r2SCAN+rVV10 run on Ba2 Sr1 in #63 finished: volume = 60.2 Å³ per atom
r2SCAN+U run on LiNbO3-type FeInO3 finished: volume = 11.3 Å³ per atom [measured: FeInO3 (P63/mmc): volume = 11.67 Å³/atom (296 K, diffraction)]
r²SCAN run on Co1 Cu1 Sn2 Zr2 in #156 finished: volume = 18.6 Å³ per atom
r2SCAN+rVV10 run on F6 H1 N1 in #160 finished: volume = 12.2 Å³ per atom
r2SCAN+U run on Co2 Hg1 O4 in #11 finished: volume = 11.4 Å³ per atom
r²SCAN run on Li4NH in P3m1 finished: volume = 11.0 Å³ per atom [measured: Li4NH (I41/a): volume = 9.79 Å³/atom (293 K, diffraction)]
GGA-PBEsol run on Ba2 Na1 Tl9 in #123 finished: volume = 29.9 Å³ per atom
GGA-PBE run on thallium antimonide (TlSb) in #225 finished: volume = 31.0 Å³ per atom [measured: TlSb (Pm-3m): volume = 28.76 Å³/atom (diffraction)]
r²SCAN run on monoclinic Ga2S3 in Cc finished: volume = 22.0 Å³ per atom [measured: volume = 21.34 Å³/atom (294 K, diffraction)]
HSE run on C1 Ca1 S3 in #167 finished: volume = 23.1 Å³ per atom
optB86b-vdW run on As2 Ge1 Te4 in #166 finished: volume = 27.8 Å³ per atom
r²SCAN run on Ba1 F6 Pb2 in #162 finished: volume = 21.1 Å³ per atom
r²SCAN run on Cd2 Ir1 Zn3 in #166 finished: volume = 16.0 Å³ per atom
r2SCAN+rVV10 run on I2 In1 Li3 Te2 in #166 finished: volume = 26.7 Å³ per atom
HSE06+D3 run on palladium selenite (PdSeO3) in #11 finished: volume = 14.8 Å³ per atom [measured: volume = 15.14 Å³/atom (193 K, diffraction)]
r²SCAN run on Al1 Ga1 O4 Sr1 in #1 finished: volume = 14.1 Å³ per atom
r2SCAN+rVV10 run on Cl1 F4 H4 K1 in #121 finished: volume = 16.2 Å³ per atom
r²SCAN run on Co1 Tc3 Zr2 in #166 finished: volume = 16.3 Å³ per atom
r²SCAN run on Au1 Ba1 Li2 in #164 finished: volume = 27.9 Å³ per atom
r²SCAN run on Ba1 F2 O2 Zr1 in #36 finished: volume = 15.9 Å³ per atom
r2SCAN+rVV10 run on Au1 I4 K1 O12 in #1 finished: volume = 15.6 Å³ per atom
r²SCAN run on Ga4 Yb1 in #139 finished: volume = 19.4 Å³ per atom [measured: volume = 20.07 Å³/atom (diffraction)]
r²SCAN run on LaAgZnAsP in P3m1 finished: volume = 21.9 Å³ per atom
r²SCAN run on lead orthosilicate (Pb2SiO4) in #5 finished: volume = 18.1 Å³ per atom [measured: volume = 16.01 Å³/atom (diffraction)]
vdW-DF3-opt2 run on chlorine nitrate (NO3Cl) in #4 finished: volume = 16.2 Å³ per atom
r2SCAN+rVV10 run on As1 Ca1 F1 Zn1 in #166 finished: volume = 18.0 Å³ per atom
r²SCAN run on ThSiTe in P4/nmm finished: volume = 27.1 Å³ per atom
r2SCAN+rVV10 run on Bi2 Pd1 in #139 finished: volume = 24.6 Å³ per atom [measured: volume = 24.46 Å³/atom (diffraction)]
r2SCAN+rVV10 run on BaZnP2 in P21/m finished: volume = 22.8 Å³ per atom
r²SCAN run on ordered Mg0.5Cd0.5Se2C2N2 in #2 finished: volume = 21.0 Å³ per atom
r²SCAN run on KNaTe in Pnma finished: volume = 34.0 Å³ per atom [measured: volume = 33.78 Å³/atom (diffraction)]
r2SCAN+rVV10 run on germylrubidium (RbGeH3) in #160 finished: volume = 20.2 Å³ per atom